Computed values

At the PBE level, a Li_Pt center in Cu3Au-type Pt3Sc (x_Li = 4.17%) (remark: doubtful) shows a density of states within about 0.4 eV of the Fermi level of 0.558 states/eV per atom.

According to PBEsol, NbTaTi2O8 [C222, no. 21] (remark: doubtful) has a density of states within about 0.4 eV of the Fermi level of 0.522 states/eV per atom and a spin polarisation near the Fermi level of 59.78 %.

At the PBE level, LiP5(100) [Pna21, no. 33] (10.5-Å-thick slab) shows a mean distance to the nearest neighbour of 2.276 Å, a distance between the film's outermost nuclei of 9.106 Å and a shortest distance between two atoms of 2.186 Å.

According to PBEsol, GaIn2PAs2(010) [Imm2, no. 44] (6.2-Å-thick slab) has an ionization potential of 4.9 eV.

According to SevenNet-l3i5 (machine-learned potential), a V_O[0] center (site 1 of 4) in Y2LiNaO4 [P21, no. 4] (32-atom supercell, referenced to the pure elements) has a defect formation energy of 7.3 eV.

At the r2SCAN level, Al2NP(10-10) [R-3m, no. 166] (5.5-Å-thick slab) shows a work function of 4.7 eV.

According to LDA, a V_F[0] center in B1 CsF (calculated in a cell of 32 atoms) (remark: doubtful) has a net spin moment of the cell of 0.000 μB and a largest spin moment on one atom of 0.000 μB.

According to PBE, a neutral Ga vacancy (site 2 of 2) in GaAlAs2 [P1] (36-atom cell) has a mean outward shift of the defect site's first shell of neighbours of -0.242 Å and a largest shift of a host atom of 0.273 Å.

At the PBEsol level, ordered GaP0.5As0.5(100) [P-4m2, no. 115] (9.8-Å-thick slab) shows a mean distance to the nearest neighbour of 2.374 Å, a distance between the film's outermost nuclei of 8.432 Å and a shortest distance between two atoms of 2.322 Å.

At the HSE06@PBE level, a 2D sheet of orthorhombic GeS [Pnma, no. 62] (thickness of 4 layers) shows an ionization potential of 5.4 eV. In the lab, GeS (orthorhombic (GeS-type, Pnma)) shows an ionisation energy of 5.7 eV (photoemission).

At the PET-OMat-S (machine-learned potential) level, the (100) surface of CsCuCl2Br [Cmcm] (14.5 Å film) shows a surface energy of 0.1 J/m².

According to r2SCAN, Ag2F(11-20) [P-3m1, no. 164] (5.8-Å-thick slab) has a work function of 4.5 eV.

At the PBE level, a Mn_Hf center in MoSi2-type CuHf2 (1/18 substitution) shows a density of states within about 0.4 eV of the Fermi level of 0.676 states/eV per atom, a spin polarisation near the Fermi level of 10.78 %, a net spin moment of the cell of 3.502 μB and a largest spin moment on one atom of 3.438 μB.

According to PBE0, Br substituting for Se (site 2 of 3) in HfSnSSe3 [P3m1] (16.7% Br) (remark: doubtful) has a net spin moment of the cell of 0.500 μB and a largest spin moment on one atom of 0.197 μB.

According to PBEsol, vacancy-ordered double perovskite PdRb2Cl6(111) (17.1-Å-thick slab) has a surface energy of 0.1 J/m².

At the PBE level, the (11-20) surface of InAl2P3 [P3m1] (6.0 Å film) shows an ionization potential of 5.5 eV.

According to r2SCAN, Mo2WTa [Cmm2, no. 35] has a calculated band gap of 0.0 eV.

According to PBEsol, SnInAuAg5 [I212121, no. 24] has a mean distance from Au to its 12 nearest neighbours of 2.943 Å.

According to PET-OMat-S (machine-learned potential), ordered LiCl0.75Br0.25 [R-3m, no. 166] (remark: without LO-TO splitting) has a top optical phonon of 382 cm⁻¹.

At the r²SCAN+D3(BJ) level, a Pb_Ga center in ordered In1.5Ga0.5O3 [R3, no. 146] (1/4 substitution) (remark: doubtful) shows a net spin moment of the cell of 0.481 μB and a largest spin moment on one atom of 0.093 μB.

At the PBEsol level, anti-rutile Ti2N(100) (7.4-Å-thick slab) shows a work function of 3.3 eV.

At the PBEsol level, Ta substituting for Ti in FeB-type TiSi [Pnma] (12.5% Ta) shows a density of states within about 0.4 eV of the Fermi level of 0.420 states/eV per atom.

At the r2SCAN level, Cu3Ag2Ni(100) [C2/m, no. 12] (4.0-Å-thick slab) (remark: doubtful: it includes the strain energy of another functional's geometry) shows a surface energy of 1.3 J/m².

According to RPBE, the (100) surface of TiNbO4 [I-4m2] (5.9 Å film) has a net moment of 0.0 μB per atom.

At the LDA level, an Al_Si center (6-fold site) in ordered NiGe0.25Si0.75 [Amm2, no. 38] (x_Al = 16.7%) shows a density of states within about 0.4 eV of the Fermi level of 0.239 states/eV per atom.

At the PBEsol level, a (0001) thin film of ordered Hf0.25Ti0.75 (t ≈ 9 Å, outermost Hf atoms replaced with Al) shows a work function of 4.3 eV.

At the PBEsol level, ZnNiZr2Ge2(010) [Immm, no. 71] (3.8-Å-thick slab) shows a mean distance to the nearest neighbour of 2.550 Å, a distance between the film's outermost nuclei of 2.150 Å and a shortest distance between two atoms of 2.439 Å.

At the AM05 level, the (110) surface of δ-TiH2 [Fm-3m] (13.9 Å film) shows a work function of 2.7 eV.

At the r2SCAN level, Zn2SiO4(010) [Pbam, no. 55] (14.0-Å-thick slab) shows an electron affinity of 3.2 eV.

According to r²SCAN+rVV10, a Sb_Pb center in PbTiS2Se2 [P3m1, no. 156] (1/4 substitution) (remark: doubtful: it includes the strain energy of another functional's geometry) has a substitution energy of -0.6 eV.

According to r2SCAN, SnMn3(0001) [P63/mmc, no. 194] (8.5-Å-thick slab) has a net moment of 2.4 μB per atom.

At the PBE level, a V_P[0] center in a sheet of MoPBr (calculated in a cell of 36 atoms) (remark: doubtful) shows a work function of 3.5 eV.